- La3Ir8Ag in R3m: PET-MAD-S 1.6 (machine-learned potential) elastic stiffness coefficient c44 45.50 GPa
- YVGe3 in #65: PBE V/N 19.9 Å³/atom
- ordered Sn0.5Ge0.5O2 in #119, +1.2% uniaxial strain parallel to [001]: rigid-ion Morse (force field) lowest optical-branch frequency at the BZ center (negative for an imaginary mode) 195.0 cm⁻¹
- ordered MoS1.5Te0.25Se0.25, nanosheet, +3% equibiaxial in-plane strain: PBE (remark: doubtful) ionization energy 5.83 eV
- 51R-SiC in #160: PBEsol V/N 10.4 Å³/atom [observed: volume = 10.34 Å³/atom (51-layer polytype, diffraction)]
- Li2SnWO6 in #146: r2SCAN average electron effective mass 0.87 m_0
- Ba2ScTaO6 in #123, (110)-plane biaxial strain: +1.5%: PBE energy relative to the unstrained structure 5.209 meV atom⁻¹, average of the two in-plane principal stresses (tension taken as positive) 3.976 GPa
- MgZnO2 in R-3m, -2.4% biaxial strain in the (0001) plane: HSE06@PBE computed band gap 4.64 eV [observed: Mg0.5Zn0.5O (alloy): band gap = 4.5 eV (film)]
- face-centered cubic Mg: MEAM (force field) bulk modulus K 37 GPa [observed: Mg (hexagonal, P63/mmc): bulk modulus = 36.9 GPa (single crystal, 0 K, Reuss value from single-crystal elastic constants)]
- K2La2Mn3O10 in I4/mmm: PBE+U ΔH_f -2.49 eV/atom
- ordered Hf0.25Ti0.75Si in #11, -1.5% uniaxial strain parallel to [100]: PBE average DOS within approximately ±0.4 eV of the Fermi level 0.397 states/eV per atom, energy relative to the unstrained structure 3.005 meV atom⁻¹, uniaxial stress (tension positive) -4.113 GPa
- AgLi2CuS2 in P-6m2: PBE V/N 16.8 Å³/atom
- ordered Sn0.375Ge0.625 in #156, +1.5% uniaxial strain parallel to [11-20]: MACE-MPA-0 (machine-learned potential) V/N 27.9 Å³/atom
- ordered In0.75Ga0.25As in #25: r2SCAN+rVV10 V/N 26.7 Å³/atom
- ordered ZnTe0.25S0.25Se0.5 in #156, under biaxial strain of +2% in the (0001) plane, other dimensions fixed: LDA average electron effective mass 0.10 m_0
- edgarbaileyite (Hg6Si2O7), under biaxial strain of +2% in the (010) plane, other dimensions fixed: MACE-MPA-0 (machine-learned potential) energy relative to the unstrained structure 10.69 meV atom⁻¹, average of the two in-plane principal stresses (tension taken as positive) 4.436 GPa